Rb2BeF4 (Pnma): theory against experiment

Volume. Calculations give 15.89 Å³/atom with r2SCAN+rVV10, 16.27 Å³/atom with DFT (r2SCAN) and 16.92 Å³/atom with PBE0. In the lab it is 16.21 Å³/atom (diffraction).